Computed values

With PBEsol, we obtain for indium tantalate (InTaO4) [I4_1md] (remark: without LO-TO splitting) a highest Γ-point phonon frequency of 818 1/cm. Experiment gives InTaO4 (P2/c) a highest zone-centre phonon of 829 cm⁻¹ (powder, Raman scattering). With PET-OMat-S (machine-learned potential), we obtain for full-Heusler MnCo2Ge (remark: without LO-TO splitting) a highest Γ-point phonon frequency of 265 1/cm. With PBEsol, we obtain for chalcopyrite AgTlSe2 [I-42d] (remark: without LO-TO splitting) a highest Γ-point phonon frequency of 177 1/cm. Calculations on Pb2ZnSnTe4 [P4mm] with r2SCAN (remark: without LO-TO splitting) yield a highest Γ-point phonon frequency of 139 1/cm. Calculations on SrMg2Y [P4/mmm] with vdW-DF3-opt2 (remark: without LO-TO splitting) yield a highest Γ-point phonon frequency of 199 1/cm. Calculations on ordered Rb0.5Li2.5Bi [P3m1] with optB88-vdW (remark: without LO-TO splitting) yield a highest Γ-point phonon frequency of 422 1/cm. With r2SCAN, we obtain for BaBeSbH [P3m1] (remark: without LO-TO splitting) a highest Γ-point phonon frequency of 1519 1/cm. Calculations on cubic MnZrF6 [Fm-3m] with PBE0 (remark: without LO-TO splitting) yield a highest Γ-point phonon frequency of 644 1/cm. With r2SCAN, we obtain for RbMgAgTe2 [I-4m2] (uniaxial [001] strain of -1%) (remark: without LO-TO splitting) a highest Γ-point phonon frequency of 251 1/cm. With HSE06, we obtain for Ga2AlB3N2P4 [Cm] ((001) biaxial strain, ε_∥ = +1.5%, ε_⊥ = 0) (remark: without LO-TO splitting) a highest Γ-point phonon frequency of 919 1/cm. Calculations on Y2N [R-3m] with PBEsol (remark: without LO-TO splitting) yield a highest Γ-point phonon frequency of 395 1/cm. Calculations on SrCu2Al [R-3m] with vdW-DF2 (remark: without LO-TO splitting) yield a highest Γ-point phonon frequency of 275 1/cm. With PET-MAD-S 1.6 (machine-learned potential), we obtain for LaZnSi [Pmmm] (remark: without LO-TO splitting) a highest Γ-point phonon frequency of 353 1/cm. With SevenNet-l3i5 (machine-learned potential), we obtain for Ni3SbSn2 [P6/mmm] (remark: without LO-TO splitting) a highest Γ-point phonon frequency of 206 1/cm. Calculations on Eu2FeH6 [Fm-3m] (-0.5% (001) biaxial strain) with r2SCAN (remark: without LO-TO splitting) yield a highest Γ-point phonon frequency of 1621 1/cm. With PBEsol, we obtain for AuCd2AlS4 [I-42m] (remark: without LO-TO splitting) a highest Γ-point phonon frequency of 417 1/cm.